Computed values

- Cs3YF6 (P-1, triclinic), V_F⁰ (site 3 of 3), 30-atom cell: hybrid DFT (HSE06) calculated widest gap near the Fermi level 6.171 eV, calculated gap between filled and empty levels 0.776 eV, net spin moment of the cell 1 μB
- NaP2SbS6 (P2_1, monoclinic), N_S (site 5 of 6), 1 in 24: vdW-DF-cx (remark: doubtful: a missing or small moment may come from starting with too little spin, or none) calculated widest gap near the Fermi level 1.974 eV, calculated gap between filled and empty levels 0.000 eV
- BaAg2F8 (I422): LDA+U calculated widest gap near the Fermi level 1.742 eV, calculated gap between filled and empty levels 1.742 eV
- Ag6TaNbS8 (P-4m2): hybrid DFT (HSE06) calculated widest gap near the Fermi level 2.620 eV, calculated gap between filled and empty levels 2.620 eV
- OsSi2 (Cmce), Ru substituting for Os (site 2 of 2), 1 in 8: hybrid DFT (HSE06) calculated widest gap near the Fermi level 1.507 eV, calculated gap between filled and empty levels 1.507 eV; vs expt.: undoped OsSi2 (orthorhombic, Cmce): band gap 1.4 eV
- Ga3Al2P2As3 (Cm, monoclinic), Te_P (site 1 of 2), 1 in 6: mTASK calculated widest gap near the Fermi level 2.269 eV, calculated gap between filled and empty levels 0.000 eV
- InAlB2N4 (Pmm2, orthorhombic), V_Al⁰, 32-atom cell: TASK calculated widest gap near the Fermi level 1.498 eV, calculated gap between filled and empty levels 0.447 eV
- BaAl4O7 (C2/c, monoclinic), V_O⁰ (site 3 of 4), 48-atom cell: BEEF-vdW calculated widest gap near the Fermi level 3.424 eV, calculated gap between filled and empty levels 3.424 eV
- In3GaAl2Sb6 (P2, monoclinic): hybrid DFT (HSE06) calculated widest gap near the Fermi level 0.893 eV, calculated gap between filled and empty levels 0.893 eV
- ordered Ba0.75Ca0.25F2 (I4/mmm, tetragonal): TPSS calculated widest gap near the Fermi level 7.183 eV, calculated gap between filled and empty levels 7.183 eV
- α-As2Te3 (C2/m, monoclinic): hybrid DFT (HSE06) calculated widest gap near the Fermi level 0.830 eV, calculated gap between filled and empty levels 0.830 eV; vs expt.: band gap 0.46 eV (alpha, monoclinic)
- ramsdellite-type TiO2, Mn_Ti, 1 in 16: r²SCAN0 calculated widest gap near the Fermi level 4.638 eV, calculated gap between filled and empty levels 4.638 eV, net spin moment of the cell 3 μB, largest spin moment on one atom 2.787 μB; vs expt.: undoped TiO2 (anatase, I41/amd): band gap 3.2 eV
- HfMoO4 (I4_1/amd, tetragonal), Cr_Mo, 1 in 4: hybrid DFT (HSE06) (remark: doubtful) calculated widest gap near the Fermi level 1.468 eV
- MgZn5Se2Te4 (P3m1), neutral Se-on-Te antisite (site 4 of 4), 36-atom cell: hybrid DFT (HSE06) calculated widest gap near the Fermi level 1.694 eV, calculated gap between filled and empty levels 1.694 eV
- beta-TeO3: HISS calculated widest gap near the Fermi level 3.746 eV, calculated gap between filled and empty levels 3.746 eV; vs expt.: band gap 3.25 eV (VF3-type rhombohedral (phase I, beta-TeO3), powder)
- Ba2HoTaO6 (I4/m, tetragonal): OFR2 (remark: doubtful) calculated widest gap near the Fermi level 1.923 eV